Formula; Symmetry; Case; Method; Result; measured
NaNbO3 (phase Q); -; -; r2SCAN; "G 63 GPa; E-modulus 155 GPa"; -
CrNi27Si26; Pm-3m; -; r2SCAN; atomic volume 11.0 Å3/atom; -
Fe2SiO4; Pnma; -; r2SCAN+rVV10; atomic volume 10.7 Å3/atom; volume 10.94 Å³/atom (153 K, diffraction)
Ta3Ga2N; P4132; -; r2SCAN+rVV10; magnetization M 0.00 μB/atom; -
CoSn(BO3)2; R-3, No. 148; -; r2SCAN+U; "ρ 5.08 g/cm³; E_compound − E_competing phases -5 meV per atom"; -
Ca2InN; Cmcm; -; LDA; ΔHf -0.91 eV/atom; -
Ti3ReRh2; P-3m1; -; r2SCAN; incompressibility 215 GPa; -
Ge(TeO3)2; P21/c, No. 14; -; r2SCAN; magnetization M 0.00 μB/atom; -
Pt2S3; R-3m, No. 166; -; r2SCAN+rVV10; "G 39 GPa; E-modulus 95 GPa"; -
IrGe; Pnma, No. 62; Cl in an interstitial position (Cl(i)); r2SCAN; difference in total cell magnetic moment (with minus without one interstitial Cl atom) 0.00 Bohr magnetons; -
WGeAs; C2/m, No. 12; -; r2SCAN+rVV10; "ρ 10.97 g/cm³; E_compound − E_competing phases 33 meV per atom; crystal binding energy relative to isolated atoms 5.20 eV/atom; density of states at the Fermi level 0.11 per eV per atom"; -
Pb3O4; P42/mbc, No. 135; Zn in an interstitial position (Zn(i)); the study of a defect (r2SCAN, against HSE06's band edges); "defect formation energy E_f (EF at midgap, most favorable chemical potentials) 2.01 eV; formation energy of the interstitial with the Fermi level at midgap, referenced to the pure element -0.59 eV"; -
Ir2MnGa; Fm-3m; neutral Mn vacancy; r2SCAN; change in total cell magnetization due to one vacancy 4.28 Bohr magnetons; -
MgCdTe2; P-4m2; -; r2SCAN; incompressibility 39 GPa; -
NiRhSn4; P4/mmm, No. 123; -; r2SCAN; incompressibility 103 GPa; -
MgCd4Te5; I-4m2, No. 119; -; r2SCAN+rVV10; calculated band gap Eg 1.48 eV; -